SnGeC<sub>2</sub> (Cmmm) | r2SCAN | V/N: 15 Å³ per atom
CdZn<sub>2</sub>SeTe<sub>2</sub> (I-4m2) | PET-OMAD-S (machine-learned potential) | V/N: 28 Å³ per atom
VPd<sub>2</sub> (Immm), uniaxial strain ε = -1.6% along [001] | MEAM (force field) | V/N: 14 Å³ per atom [experimental value: unstrained VPd2 (Immm): volume = 14.18 Å³/atom (diffraction)]
CsAsH<sub>2</sub> (Cm) | LDA | V/N: 21 Å³ per atom
chalcopyrite ZnGeAs2 (I-42d) | PET-OMAD-S (machine-learned potential) | V/N: 22 Å³ per atom [experimental value: volume = 22.40 Å³/atom (diffraction)]
Al<sub>2</sub>Si<sub>2</sub>S<sub>5</sub>O (Cm) | PBEsol | V/N: 17 Å³ per atom
ZrSSe (P2<sub>1</sub>/m) | LDA | V/N: 22 Å³ per atom
RbAlF<sub>4</sub> (P4/mmm) | r2SCAN+SOC | V/N: 14 Å³ per atom [experimental value: volume = 14.07 Å³/atom (diffraction)]